{"compound": "silicon dioxide (SiO2)", "space_group": "Ama2, no. 40", "method": "HSE06@PBE", "calculated smallest direct gap [eV]": 7.494, "expt.": "SiO2 (P42/mnm): optical gap = 8.75 eV (single crystal, 290 K, optical absorption threshold)"}
{"compound": "hafnium monophosphide (HfP)", "space_group": "Fm-3m, no. 225", "method": "PBE", "elastic constant C44 [GPa]": 47.18, "Poisson's ratio (Hill average)": 0.270, "longitudinal speed of sound in a polycrystal [km/s]": 5.115, "transverse speed of sound in a polycrystal [km/s]": 2.870, "elastic Debye temperature [K]": 363.5}
{"compound": "tungstenite (tungsten disulphide)", "space_group": "P63/mmc, no. 194", "method": "r2SCAN+rVV10+SOC", "calculated smallest direct gap [eV]": 1.702, "expt.": "smallest direct gap = 1.97 eV (spectroscopic ellipsometry)"}
{"compound": "Ag2NiSn", "space_group": "P4/nmm, no. 129", "method": "LDA", "density of states within about 0.2 eV of the Fermi level [states/eV per atom]": 0.444}
{"compound": "hafnium dioxide (HfO2)", "space_group": "P42/nmc, no. 137", "method": "PBE", "calculated band gap [eV]": 4.83, "expt.": "HfO2 (phase not stated): band gap = 5.6 eV"}
{"compound": "anatase TiO2", "space_group": "I41/amd", "system": "+2% uniaxial strain along [001]", "method": "revPBE", "remark": "without LO-TO splitting", "top optical phonon [cm⁻¹]": 602, "expt.": "unstrained TiO2 (anatase, I41/amd): highest zone-centre phonon = 639 cm⁻¹ (powder, Raman)"}
{"compound": "bismuth oxysulphide (Bi2O2S)", "space_group": "R-3m, no. 166", "method": "PBE+D3", "energy of formation [eV per atom]": -0.79}
{"compound": "Si3C2Sn", "space_group": "P3m1, no. 156", "system": "ε_biax = +2.4% in the (0001) plane, all other strains zero", "method": "r2SCAN", "energy relative to the unstrained cell [meV/atom]": 14.62, "mean in-plane stress, positive in tension [GPa]": 5.926}